Simulation summary

| Compound | Space group | System | Theory | Remark | Mean atomic volume [Å³ per atom] | measured |
|---|---|---|---|---|---|---|
| Ni4SiGe3 | Pm | - | DFT-LDA | - | 12.5 | - |
| CdS | P6_3/mmc, hexagonal | - | PET-MAD-S 1.6 (machine-learned potential) | - | 20.5 | CdS (F-43m): volume = 24.81 Å³/atom (diffraction) |
| PbSnSSe | R3m, rhombohedral | - | DFT (PBE) | - | 27.3 | - |
| WMo3S3Se5 | P3m1, trigonal | +1.6% biaxial strain in the (0001) plane | PET-OMAD-S+D3(BJ) (machine-learned potential) | - | 18.2 | - |
| Ta2S5 | Cmmm | at 4.5 GPa | DFT (PBEsol) | - | 22.6 | - |
| CdZnO2 | P3m1, trigonal | - | PBEsol+U | - | 13.9 | - |
| NaHSn2O5 | Cm, monoclinic | - | DFT (PBE) | - | 13.7 | - |
| NbW2Mo | C2/m | C2/m order with 67% unlike pairs | DFT (PBE) | - | 16.5 | - |
| MnSiN2 | Pna2_1, orthorhombic | +1% biaxial strain in the (010) plane | r2SCAN meta-GGA | - | 10.8 | unstrained MnSiN2 (Pna21): volume = 10.83 Å³/atom (diffraction) |
| VO2(R) | - | +0.75% biaxial strain in the (110) plane | CHGNet 0.3.0 (machine-learned potential) | doubtful: it relaxed to a cell whose proportions differ from the given one's by over 8% | 10.4 | unstrained VO2 (P42/mnm): volume = 9.77 Å³/atom (diffraction) |
| PbHgSeTe | R3m, rhombohedral | at 2 GPa | DFT (PBE) | - | 28.1 | - |
| Cd3ZnO4 | P-43m, cubic | - | SevenNet-0 (machine-learned potential) | - | 15.8 | - |
| rock salt GeSe | - | at 3 GPa | DFT (PBE) | - | 21.6 | GeSe (Pnma) at ambient pressure: volume = 22.57 Å³/atom (diffraction) |
| Fe5CoNi2B8 | Pm | -1% uniaxial strain along [100] | MACE-MPA-0 (machine-learned potential) | - | 7.8 | - |
| AuSn2 | Fm-3m, cubic | - | rSCAN | - | 25.4 | AuSn2 (Pbca): volume = 23.72 Å³/atom (diffraction) |
| La2AgCuSi2 | P-6m2, hexagonal | -0.8% uniaxial strain along [0001] | PBE+D3 | - | 22.1 | - |